{"compound": "rhombohedral EuPdAu4", "space_group": "R3m, No. 160", "method": "r²SCAN", "site moments (Eu) [μB]": 6.76}
{"compound": "HoMgIn", "space_group": "P-62m", "method": "r²SCAN", "bulk modulus [GPa]": 60}
{"compound": "hexagonal BaLaAu2Sb2", "space_group": "P6_3/mmc, No. 194", "method": "r2SCAN+rVV10", "electrons per atom (filled shells, Ba 5p)": 6.0, "band centre from the Fermi level (filled shells, Ba 5p) [eV]": -13.89, "electrons per atom (filled shells, La 5d)": 2.2, "band centre from the Fermi level (filled shells, La 5d) [eV]": -2.67, "electrons per atom (filled shells, La 4f)": 0.2, "band centre from the Fermi level (filled shells, La 4f) [eV]": -2.31}
{"compound": "Nb6FeIr", "space_group": "Pm-3", "method": "r²SCAN", "mean spins with what they induce (Fe) [μB]": 1.57}
{"compound": "orthorhombic Ag2MgF4", "space_group": "Cmmm, No. 65", "method": "r²SCAN", "mean Bader charge (Ag) [e]": 0.77, "mean Bader charge (Mg) [e]": 1.79, "mean Bader charge (F) [e]": -0.83}
{"compound": "tetragonal Pd2AuZn3", "space_group": "P4/mmm, No. 123", "method": "r²SCAN", "mean Bader charge (Pd) [e]": -0.48, "mean Bader charge (Au) [e]": -0.57, "mean Bader charge (Zn) [e]": 0.51}
{"compound": "hexagonal Sc6NiSe2", "space_group": "P-62m, No. 189", "method": "r²SCAN", "volume [Å³ per atom]": 19.6}
{"compound": "Ag6Cu6Sb4SeS12", "space_group": "I-43m", "method": "r²SCAN", "states at the Fermi level [per eV per atom]": 0.49}
{"compound": "orthorhombic Ta6V3Ni3C2", "space_group": "Imm2, No. 44", "method": "r²SCAN", "resistivity times mean free path along worst axis [×10⁻¹⁶ Ω m²]": 44.6}
{"compound": "tetragonal La2Rh3PdAs4", "space_group": "P-4m2, No. 115", "method": "r²SCAN", "elastic constant (C11) [GPa]": 198, "elastic constant (C12) [GPa]": 82.2, "elastic constant (C13) [GPa]": 112, "elastic constant (C33) [GPa]": 207, "elastic constant (C44) [GPa]": 55.5, "elastic constant (C66) [GPa]": 24.8}
{"compound": "monoclinic C5H4BrCl2CuN", "space_group": "C2/c, No. 15", "method": "r2SCAN+rVV10", "magnetic moment [μB per atom]": 0.00}
{"compound": "Ba2Cu5F14", "space_group": "C2/c", "method": "r2SCAN+U", "largest spin moment within a sphere [μB]": 0.80, "best other order less best altermagnet [meV per magnetic atom]": -2.9}
{"compound": "rhombohedral AlRuF6", "space_group": "R-3, No. 148", "method": "r²SCAN", "bulk over shear modulus": 1.06, "longitudinal sound speed [km/s]": 4.94, "transverse sound speed [km/s]": 3.19, "mean sound speed [km/s]": 3.50, "Debye temperature [K]": 463, "minimum lattice thermal conductivity [W/(m K)]": 1.2}
{"compound": "hexagonal HfSe", "space_group": "P6_3/mmc, No. 194", "method": "r²SCAN", "states at the Fermi level [per eV per atom]": 0.28}
{"compound": "tetragonal ScMg2Cu3", "space_group": "P4/mmm, No. 123", "method": "r²SCAN", "mean Bader basin volume (Sc) [Å³]": 11.3, "mean Bader basin volume (Mg) [Å³]": 6.0, "mean Bader basin volume (Cu) [Å³]": 24.0}
{"compound": "monoclinic Rb2HAsO4·6H2O", "space_group": "Cc, No. 9", "method": "r²SCAN", "volume [Å³ per atom]": 11.1}
{"compound": "tetragonal Ti2VAg", "space_group": "P4/mmm, No. 123", "method": "r²SCAN", "mean Bader basin volume (Ti) [Å³]": 12.9, "mean Bader basin volume (V) [Å³]": 17.0, "mean Bader basin volume (Ag) [Å³]": 22.5}
{"compound": "tetragonal Nb9Pt4Ga", "space_group": "I4/mcm, No. 140", "method": "r²SCAN", "interband ε2 (0.5 eV)": 117, "interband ε2 (0.75 eV)": 87, "interband ε2 (1 eV)": 61, "interband ε2 (1.25 eV)": 44, "interband ε2 (1.5 eV)": 37, "interband ε2 (2 eV)": 31}
{"compound": "triclinic C13H8AgF3N2O3S2", "space_group": "P-1, No. 2", "method": "r2SCAN+rVV10", "nearest neighbours (Ag–N) [Å]": 2.17}
{"compound": "trigonal K3AgAu2Cl9", "space_group": "P-3m1, No. 164", "method": "r2SCAN+rVV10", "plasma frequency [eV]": 2.65, "rms Fermi velocity [×10⁵ m/s]": 6.95, "resistivity times mean free path [×10⁻¹⁶ Ω m²]": 50.8, "lowest plasma frequency [eV]": 2.22, "highest plasma frequency [eV]": 2.84, "resistivity times mean free path along best axis [×10⁻¹⁶ Ω m²]": 45.3}
{"compound": "monoclinic Li2AgP2O7", "space_group": "C2/c, No. 15", "method": "r²SCAN", "mean spins with what they induce (Ag) [μB]": 1}
{"compound": "tetragonal urea (CH4ON2)", "method": "r2SCAN+rVV10", "theoretical band gap [eV]": 5.50, "measured": "optical gap = 6.18 eV (optical data)"}
{"compound": "LaPd2ZnAl", "space_group": "I-4m2", "method": "r²SCAN", "quadrupole coupling size (Pd) [MHz]": 85.7, "highest NQR line (Pd) [MHz]": 24.7, "field gradient Vzz (Zn) [×10²¹ V/m²]": 0.91, "field gradient's asymmetry (Zn)": 0.00, "quadrupole coupling size (Zn) [MHz]": 2.68, "highest NQR line (Zn) [MHz]": 0.804}
{"compound": "Fe2Rh3Pt3", "space_group": "Pmmm", "method": "r²SCAN", "theoretical band gap [eV]": 0.00}